Simulation summary

AlPS2Se2 (space group #16), neutral V_Al defect (next to 4 S), supercell size: 24 atoms; LDA (remark: doubtful); calculated largest gap near EF 0.515 eV
ordered Sr0.5Ca0.5MoO4 (space group #119), neutral V_O defect (site 2 of 2), supercell size: 36 atoms; PBE0; calculated largest gap near EF 3.049 eV; calculated occupied-unoccupied gap 2.937 eV
rhombohedral graphite (C) (space group R-3m), Ge substituting for C, 1 in 50; rMS-RPBEl; calculated largest gap near EF 0.273 eV; calculated occupied-unoccupied gap 0.273 eV; vs measured: undoped C (phase not stated): band gap 5.4 eV
silver indium telluride (space group #115), neutral V_Ag defect, supercell size: 32 atoms; r²SCAN; calculated largest gap near EF 0.420 eV; calculated occupied-unoccupied gap 0.000 eV; vs measured: undoped AgInTe2 (I-42d): band gap 1.03 eV
Al2Ga3InAs6 (space group #6), neutral As_Ga defect (site 1 of 3), supercell size: 48 atoms; HSE; calculated largest gap near EF 0.798 eV; calculated occupied-unoccupied gap 0.798 eV
Zn2Si2P3As (space group C2); HSE03; calculated largest gap near EF 1.730 eV; calculated occupied-unoccupied gap 1.730 eV
ordered Mg0.25Zn0.75S0.5Te0.5 (space group #6); DD-r2SCANH; calculated largest gap near EF 2.082 eV; calculated occupied-unoccupied gap 2.082 eV
ordered Ga0.5Al0.5Te0.5S0.5 (space group #156), Bi_Te defect, substituted fraction x = 1/9; DD-r2SCANH (remark: doubtful: the k-mesh, or the interpolation on it, may be too coarse); calculated largest gap near EF 0.592 eV; total spin magnetic moment of the cell 1 μ_B; largest local magnetic moment (spin contribution) 0.207 μ_B